## Al2PAs (11-20) surface (R-3m, No. 166), 7.2 Å film
DFT (LDA) results
WF: 4.97 eV

## wolframite-type MgMoO4
HISS results
calculated smallest valence-to-conduction band gap at the same k-point: 4.822 eV
experiment: MgMoO4 (C2/m): optical gap 4.97 eV (the energy at which the edge's Urbach tails converge, from 100 to 500 K, by optical absorption, on a single crystal)

## Sn4BiTe5 (110) surface (I4/m, No. 87), 21.1 Å film
DFT-r2SCAN results
mean nearest-neighbour distance: 3.043 Å
slab thickness d between the centres of the outermost atoms: 19.71 Å
minimum atomic pair distance r_min: 2.936 Å

## HfNbPt2Ge2 (Pmn21, No. 31)
DFT-r2SCAN results
density of states N(E) averaged over approximately EF ± 0.4 eV: 0.449 states/eV per atom
mixing energy relative to HfPtGe and NbPtGe in the Pnma structure: 3.198 meV atom⁻¹

## Zr3TiAs4 (P3m1, No. 156)
DFT-HSE06 results
calculated energy band gap: 0.00 eV

## Mg2Cd3Te5 (11-20) surface (R3m, No. 160), 6.9 Å film
DFT-PBEsol results
EA: 3.61 eV

## NbMo5Ir2 (P-4m2, No. 115), neutral Nb monovacancy, 32-atom cell, from the pure elements
r²SCAN+SOC results
remark: doubtful: it includes the strain energy of another functional's geometry
E_form: 2.87 eV

## CsAcS2 (R3m, No. 160)
DFT-PBEsol results
min. optical phonon freq. at Γ (imag. as negative): 46.43 cm-1